DFT results

BEEF-vdW predicts that trigonal VMoC (vanadium molybdenum carbide) (space group P3m1) (remark: doubtful: it includes the strain energy of another functional's geometry) has a formation energy of -0.3 eV/atom. r2SCAN predicts that 6R-calcium disilicide has a formation energy of -0.4 eV/atom. Experiment gives it a formation enthalpy of -113.4 kJ/mol (6-layer polytype, powder, 298 K, Knudsen effusion mass spectrometry and microbalance). PBEsol predicts that monoclinic Ag4SiSe4 (space group Cm) has a formation energy of -0.1 eV/atom. PET-MAD-S 1.6+D3(BJ) (machine-learned potential) predicts that triclinic Al3InSe10 (aluminum indium selenide) (space group P1) has a formation energy of -0.6 eV/atom. PET-OMat-S (machine-learned potential) gives tetragonal MnFe8Co3Ni4 intermetallic (space group P4mm) a formation energy of 0.0 eV/atom. HSE06 gives MgRuGa (space group Amm2) (remark: doubtful: it includes the strain energy of another functional's geometry) a formation energy of -0.3 eV/atom. MS2 predicts that tetragonal BiAgCs2I4Br2 (space group I4/mmm) (remark: doubtful: it includes the strain energy of another functional's geometry) has a formation energy of -1.1 eV/atom. PET-OMAD-S+D3(BJ) (machine-learned potential) gives a freestanding sheet of trigonal zinc tetracyanoborate (space group P-3m1) (1 monolayer) a formation energy of 0.3 eV/atom. rev-vdW-DF2 predicts that tetragonal Ti2TaNbN4 (titanium tantalum niobium nitride) (space group I4/mmm) (remark: doubtful: it includes the strain energy of another functional's geometry) has a formation energy of -1.6 eV/atom. r2SCAN gives tetragonal LaRhPdIn2 intermetallic (space group P4/nmm) a formation energy of -0.7 eV/atom. SevenNet-l3i5 (machine-learned potential) gives trigonal CoCuSnBi intermetallic (space group P3m1) a formation energy of 0.1 eV/atom. r2SCAN+D3(BJ)-ATM predicts that monoclinic WMo3Se4S4 (space group Cm) (remark: doubtful: it includes the strain energy of another functional's geometry) has a formation energy of -0.9 eV/atom.